Calculated properties

[AM05] WMnFeZn (No. 216), on the lattice of WMnFeAl: mean density of states in a window of roughly ±0.2 eV centred on EF = 0.909 states/eV per atom, mean carrier speed at the Fermi energy = 1.852 10⁵ m/s, spin polarization near EF = -72.86 %, maximum local spin moment = 0.592 Bohr magnetons
[r2SCAN] Y₂MnZrS₆ (No. 146), -0.8% biaxial strain in the (10-10) plane: magnetization M = 0.5 μB/atom
[r2SCAN] Al₄Zr₂C₅ (No. 166), +0.75% biaxial strain in the (10-10) plane: mean density of states in a window of roughly ±0.4 eV centred on EF = 0.152 states/eV per atom, strain energy Es = 1.717 meV per atom, ⟨σ∥⟩ (tension positive) = 3.089 GPa
[PBEsol] Hf₂SiNi₄Ge₄ (No. 71): frequency of the lowest Γ-point optical mode (negative values denote imaginary frequencies) = -90.67 1/cm
[SevenNet-0 (machine-learned potential)] Cu₂NiMoO₆ (No. 146) (remark: without LO-TO splitting): highest-frequency Γ mode without LO–TO splitting = 688 1/cm
[AK13] MgK₂SiTeSe₃ (No. 8), on the lattice of MgTl2SiTeSe3: calculated band gap = 3.2 eV
[BEEF-vdW] Sc4Ag2InAl (R-3m): mean density of states in a window of roughly ±0.2 eV centred on EF = 0.888 states/eV per atom
[BEEF-vdW] BeCu2PbSe4 (Ama2), +1.5% shear strain between [010] and [001]: mean density of states in a window of roughly ±0.4 eV centred on EF = 0.419 states/eV per atom
[PBEsol] In₄BNSb₄ (No. 160): atomic volume = 27 Å^3/atom
[HSE06] B₅N₃PAs (No. 44): calculated direct band gap = 1.306 eV
[TASK] LaNi₂TaO₆ (No. 146): magnetization M = 0.0 μB/atom
[PBEsol] Cs2BaCdAs2 (I4mm): E_f = -0.6 eV per atom
[SevenNet-0 (machine-learned potential)] CaYSeS (No. 160): frequency of the lowest Γ-point optical mode (negative values denote imaginary frequencies) = 124.6 1/cm
[r2SCAN] ordered LiMg₀.₅Cd₀.₅Sb (No. 115), on the lattice of Li2MgCdBi2: direction-averaged hole mass mh (harmonic mean) = 0.201 m_0, arithmetic mean of the Voigt and Reuss shear moduli = 24.74 GPa, Young's modulus (Voigt–Reuss–Hill average) = 58.17 GPa, elastic stiffness c11 = 64.77 GPa, elastic stiffness c12 = 9.46 GPa
[vdW-DF-cx] MnNi₅Zn₆ (No. 71) (remark: doubtful: it includes the strain energy of another functional's geometry): E_f = -0.2 eV per atom
[PBEsol] Cs2AgBiCl6 (I4/mmm): atomic volume = 30 Å^3/atom; vs expt.: Cs2AgBiCl6 (Fm-3m): volume 31.43 Å³/atom (293 K, diffraction)